Computed values

molybdenum (Mo) (No. 225) by rev-vdW-DF2 => volume 15.8 Å^3/atom; vs experiment: Mo (Im-3m): volume = 15.57 Å³/atom (diffraction)
C6Si5Sn (No. 156) by GGA-PBE => volume 11.4 Å^3/atom
Ca2O6TiZr (No. 123) by SevenNet-l3i5 (machine-learned potential) => Hill-averaged shear modulus GH 86.85 GPa, Young's modulus (Voigt–Reuss–Hill average) 222.0 GPa, stiffness matrix element C11 278.3 GPa, stiffness matrix element C12 138.2 GPa, stiffness matrix element C13 85.25 GPa, stiffness matrix element C33 326.1 GPa
HfN6Nb4Ta (No. 6) by GGA-PBEsol (remark: doubtful: it relaxed to a cell whose proportions differ from the given one's by over 8%) => volume 10.6 Å^3/atom
Au3Sb4Y3 (No. 220), +2.4% biaxial strain in the (001) plane by HSE06@PBE => theoretical smallest valence-to-conduction band gap at the same k-point 1.006 eV
AlN4Ti3 (No. 12) by MACE-MPA-0 (machine-learned potential) => compression modulus 244 GPa
ordered W0.25Mo0.75O3 (No. 6) by r2SCAN+rVV10 (remark: doubtful: it includes the strain energy of another functional's geometry) => ΔHf -2.15 eV per atom
ordered Sb2Te0.75Se2.25 (No. 6) by optB88-vdW => hole effective mass (harmonic mean over directions) 0.767 m_e
ordered Hg0.5Zn0.5S (No. 160), at 4 GPa by GGA-PBEsol => theoretical smallest valence-to-conduction band gap at the same k-point 0.349 eV
Pt2Co2GeSi3 (Pm), +2.4% biaxial strain in the (001) plane, other dimensions held by GGA-PBEsol => theoretical VBM–CBM gap 0.00 eV
GeLi5P3 (No. 15) by GGA-PBE => electronic density of states near the Fermi level (within about 0.4 eV) 0.199 states/eV per atom
GeHf2O6 (No. 21), +1% biaxial strain in the (100) plane by HSE06@PBE => theoretical VBM–CBM gap 5.99 eV
Br2CoPd5, isolated sheet by PET-OMat-S (machine-learned potential) => ΔHf -0.07 eV per atom
Co4HfSc (No. 216) by GGA-PBEsol => mass density 9.947 g/cm^3, nearest-neighbor distance averaged over all atoms 2.519 Å, a 6.743 Å, average nearest-neighbor distance at the 16-coordinate Hf site 2.827 Å
Al2InN5Sc2 (No. 166) by GGA-PBE => compression modulus 202 GPa
InB2N3 (Amm2) by LDA => electron effective mass 0.44 m_e
HfZr2TiN4 (Pmm2), -3% biaxial strain in the (001) plane by r²SCAN => a 3.080 Å, cell parameter along the b axis 4.367 Å, lattice constant c 6.498 Å, mass density 8.834 g/cm^3, nearest-neighbor distance averaged over all atoms 2.176 Å, minimum first-shell distance around Ti 2.163 Å
Pb3S2Se (No. 139), +1% uniaxial strain along [001] by r²SCAN => volume 27.8 Å^3/atom
Co3Fe2Ni6Pt (No. 6) by GGA-PBEsol => electronic density of states near the Fermi level (within about 0.4 eV) 1.078 states/eV per atom, DOS spin polarization near EF -50.92 %, highest spin moment of any atom 2.734 Bohr magnetons
FeGa8Tb2 (No. 123) by GGA-PBE => ΔHf -0.45 eV per atom
BFeMo (No. 189) by MACE-MPA-0 (machine-learned potential) => compression modulus 262 GPa
SSeW (No. 164), +2% uniaxial strain along [11-20] by GFN1-xTB (tight binding) => volume 18.2 Å^3/atom
O5TiW (No. 107), at 16 GPa by r²SCAN => volume change -12.06 %
InGa2AlP4 (Pm), +2% uniaxial strain along [001], other dimensions held by LDA => hole effective mass (harmonic mean over directions) 0.226 m_e